First-principles data

DFT-r2SCAN run on BKPt in P-6m2 finished: cell volume per atom = 20 Å^3/atom
DFT-HSE06 run on ordered GaSb0.25As0.5P0.25 in I-42m finished: cell volume per atom = 24 Å^3/atom
r²SCAN+rVV10 run on I6K2MgSn in P312 finished: cell volume per atom = 44 Å^3/atom
DFT-r2SCAN run on CaAgBi in Pnnm finished: cell volume per atom = 27 Å^3/atom
DFT-r2SCAN run on O6RbSb3Zn in P3 finished: cell volume per atom = 21 Å^3/atom
DFT-HSE06 run on F12Hg3Ta2 in C2/m finished: cell volume per atom = 25 Å^3/atom
DFT-r2SCAN run on Li2IrPt in Imm2 finished: cell volume per atom = 13 Å^3/atom
DFT-r2SCAN run on SrHgO2 in R-3m finished: cell volume per atom = 20 Å^3/atom; vs experiment: SrHgO2 (P3221): volume 20.14 Å³/atom (diffraction)
DFT-r2SCAN run on Li2PtSi2 in I4_1/amd finished: cell volume per atom = 14 Å^3/atom
DFT-r2SCAN run on BaLuO6PbTa in R3 finished: cell volume per atom = 15 Å^3/atom
DFT-r2SCAN run on O5SnTi2 in Pmmn finished: cell volume per atom = 13 Å^3/atom
r²SCAN+rVV10 run on Br2KO2P in C2/c finished: cell volume per atom = 25 Å^3/atom
r²SCAN+rVV10 run on ClOSb in Pnma finished: cell volume per atom = 23 Å^3/atom; vs experiment: ClOSb (P21/c): volume 22.66 Å³/atom (diffraction)
DFT-r2SCAN run on ordered Cs0.5Rb0.5ClF in I4mm finished: cell volume per atom = 27 Å^3/atom
DFT-r2SCAN run on Li2N4NbZr2 in R-3m finished: cell volume per atom = 11 Å^3/atom
DFT-r2SCAN run on CaGa2AsH2 in P1 finished: cell volume per atom = 17 Å^3/atom